First-principles data

PBEsol run on Mg5S4Te in I-4 finished: theoretical energy band gap = 2.8 eV
PBEsol+U run on K6Fe2O5 in Cm, +0.8% [001] uniaxial strain (remark: doubtful: the result may owe much to the strain of another method's geometry) finished: maximum spin magnetic moment on a single atom = 3.584 Bohr magnetons
SevenNet-l3i5 (machine-learned potential) run on TiCoSi in Pnma, biaxially strained by -2.4% in the (001) plane finished: elastic strain energy = 11.14 meV atom⁻¹, ⟨σ∥⟩ (tension positive) = -5.844 GPa
r²SCAN run on La2Co4SiGeN2 in Amm2, magnetic ordering: ferromagnetic (remark: doubtful) finished: volume = 14 Å^3/atom
r²SCAN run on FeNi9Zn2 in P4/mmm finished: net spin moment = 0.6 Bohr magnetons per atom
HSEsol run on W3VS6Se2 in P3m1 finished: net spin moment = 0.1 Bohr magnetons per atom
GW (G0W0 from PBEsol) run on chalcopyrite AgAlS2, under +4.5% shear between [110] and [001] finished: theoretical direct band gap = 2.992 eV; vs measured: unstrained AgAlS2 (I-42d): band gap 3.13 eV (single crystal, room-temperature gap)
r²SCAN run on MnBiO in R-3m finished: electronic density of states near the Fermi level (within about 0.2 eV) = 0.420 states/eV per atom, maximum spin magnetic moment on a single atom = 4.162 Bohr magnetons
PBEsol run on Al3Ga2N5 in I-4m2 (remark: without LO-TO splitting) finished: ω_max(Γ) = 808 cm-1
PBEsol run on Bi2WO6 in C2/m, -2% biaxial strain in the (100) plane finished: volume = 14 Å^3/atom; vs measured: unstrained Bi2WO6 (C2/m): volume 14.40 Å³/atom (diffraction)
PBEsol run on ZrTaBSn in P3m1 finished: volume = 17 Å^3/atom
HSE06 run on GdNiO2 in P4/mmm, at 12 GPa finished: net spin moment = 2.0 Bohr magnetons per atom
HSE06+D3 run on NaHSe in P4/nmm (remark: doubtful: two programs disagree under rev-vdW-DF2) finished: theoretical energy band gap = 3.4 eV
SevenNet-l3i5+D3(BJ) (machine-learned potential) run on Ba4Zr3O10 in I4/mmm, at 4 GPa finished: volume = 16 Å^3/atom
SevenNet-l3i5 (machine-learned potential) run on RhCo4Ga5 in P4/mmm, -0.5% [001] uniaxial strain finished: volume = 12 Å^3/atom
PBEsol run on Sr2TeSe2 in I4/mmm, at 4 gigapascals finished: average electron effective mass = 0.31 m_e
QSGW run on Pb2Mg2SSe3 in P3m1 finished: theoretical energy band gap = 2.3 eV
r²SCAN run on Al4ZrGeO10 in Amm2 finished: harmonic mean of the directional hole effective masses = 1.370 m_e
HISS run on RhC4N2H4Br2 in Cmmm finished: maximum spin magnetic moment on a single atom = 0.690 Bohr magnetons
PBEsol+DMFT run on Sc2NiGa2 in Amm2 finished: theoretical energy band gap = 0.0 eV
PET-OMat-S+D3(BJ) (machine-learned potential) run on Na2H11PO8 in Pmn21, +3% uniaxial deformation along [100], cell otherwise fixed finished: elastic strain energy = 1.506 meV atom⁻¹, uniaxial normal stress (compression negative) = 1.579 GPa
HSE12s run on Ba3LaAu4 in P4/mmm finished: electronic density of states near the Fermi level (within about 0.2 eV) = 0.655 states/eV per atom
vdW-DF2 run on MnFe2CoNi in Fmm2 finished: net spin moment = 1.4 Bohr magnetons per atom
SevenNet-0 (machine-learned potential) run on SrMnGa in P4/nmm finished: Hill-averaged shear modulus GH = 11.90 GPa, modulus of elasticity (Hill average) = 31.63 GPa, single-crystal elastic constant C11 = 49.11 GPa, single-crystal elastic constant C12 = 12.97 GPa, single-crystal elastic constant C13 = 27.50 GPa, single-crystal elastic constant C33 = 47.25 GPa